First-principles data

K2O6IBr [Cm]; MACE-MPA-0 (machine-learned potential) (remark: without LO-TO splitting); maximum zone-center phonon frequency (no LO-TO splitting): 783 1/cm
Cl4N4SnTi3 [Cmm2]; PBE+D3(BJ) (remark: doubtful); average distance from the Sn site to its 4 nearest neighbors: 2.179 angstrom
AgF6Na5 [P2/m], uniaxial strain ∥ [100]: +1.6%; PBE; strain energy: 0.547 meV per atom; uniaxial stress σ (positive in tension): 0.951 GPa
CaNi2 [Fd-3m], at the lattice parameters of CaPd2; r2SCAN; C44: 23.38 GPa; highest spin magnetic moment among all atomic sites: 0.382 Bohr magnetons; Hill-averaged Poisson ratio: 0.214; vL (polycrystal): 3.575 km/s; transverse acoustic velocity vT in polycrystalline form: 2.158 km/s; θD from the mean sound velocity: 266.7 K
AlCoNiPt [Pmmm], uniaxial strain ∥ [001]: +1%; EAM (force field); strain energy: 0.235 meV per atom; uniaxial stress σ (positive in tension): 0.595 GPa
KLaO6Zr2 [Imm2]; PBE; ρ: 5.336 g/cm^3; mean NN distance: 2.181 angstrom; lattice constant a: 5.900 angstrom; unit-cell parameter b: 8.219 angstrom; unit-cell parameter c: 5.858 angstrom; shortest Zr–X distance (X any atom): 2.073 angstrom
Co2NiPd3Si3 [Pm]; vdW-DF-C09; volume: 12.6 Å^3/atom
ordered CdS0.75Te0.25 [P3m1], under biaxial strain of -2.4% in the (0001) plane; PBEsol0; computed smallest direct gap: 0.886 eV
tetradymite-type Sb2SeTe2 [R-3m], -0.8% biaxial strain in the (0001) plane; PBE+D3(BJ); volume: 29.4 Å^3/atom; vs measured: unstrained Sb2SeTe2 (R-3m): volume 30.32 Å³/atom (302 K, diffraction)
Ag2GeLi4Zn [R3m], uniaxial strain ∥ [0001]: +0.75%; PBEsol; lattice constant a: 4.367 angstrom; unit-cell parameter c: 21.57 angstrom; ρ: 5.333 g/cm^3; mean NN distance: 2.656 angstrom; min. Ge–1NN distance: 2.666 angstrom; maximum distance from Ge to its first-shell neighbors: 2.699 angstrom
PbSeTeZn [R3m]; PBE; computed energy gap: 0.00 eV
B2GaN3 [Imm2], under biaxial strain of -1.6% in the (001) plane; PBEsol (remark: without LO-TO splitting); maximum zone-center phonon frequency (no LO-TO splitting): 990 1/cm
ordered In0.5Ga0.5N [P63mc], P = 6 GPa; PBEsol; electron effective mass m*: 0.09 m_e
Hf3O8Si [P2/m], P = 10 GPa; vdW-DF-C09; harmonic average of the effective mass of holes over crystal directions: 1.936 m_e
alpha′-Ag3In, under biaxial strain of +1.5% in the (110) plane; revPBE+D3(BJ); DOS near EF (about ±0.2 eV): 0.283 states/eV per atom; mean carrier speed at the Fermi energy: 12.52 10⁵ m/s; strain energy: 4.615 meV per atom; average in-plane stress (σxx + σyy)/2 (tensile > 0): 2.632 GPa
BiSc3Se2Te4, freestanding sheet; PBE (remark: doubtful); ionization potential: 5.71 eV
tetragonal hafnium(IV) oxide; r2SCAN (remark: doubtful); ΔEf: -3.75 eV atom⁻¹; vs measured: HfO2 (phase not stated): formation enthalpy -273.6 kcal/mol, or -3.955 eV/atom (298.15 K, combustion calorimetry)
K2NiO2 [I4/mmm], under biaxial strain of -3% in the (001) plane; PBEsol; lattice constant a: 3.801 angstrom; unit-cell parameter c: 12.83 angstrom; ρ: 3.026 g/cm^3; mean NN distance: 2.093 angstrom; min. O–1NN distance: 1.686 angstrom; maximum distance from O to its first-shell neighbors: 1.686 angstrom; vs measured: unstrained K2NiO2 (I4/mmm): a = 3.953, c = 12.853 Å
ordered Hf0.5Ti0.5O2 [P21/m]; PBEsol; min. Hf–1NN distance: 2.025 angstrom; maximum distance from Hf to its first-shell neighbors: 2.255 angstrom
SbGa2N3 [P3m1]; PET-OMat-S (machine-learned potential); volume: 14.3 Å^3/atom
AlGaInN3 [P3m1]; PET-OMat-S (machine-learned potential); volume: 12.8 Å^3/atom
HfPtS2Te2, freestanding sheet, uniaxial strain εyy = +3%, y in-plane and ⊥ shortest lattice vector; PBE (remark: doubtful); DOS near EF (about ±0.2 eV): 0.198 states/eV per atom
BiS2Ta [R-3m]; PET-OMAD-S (machine-learned potential); lowest optical phonon frequency at Γ (imaginary shown as negative): -95.43 1/cm
BP (boron monophosphide), freestanding sheet; PBEsol; mean in-plane stiffness (2D Young's modulus): 135.8 N/m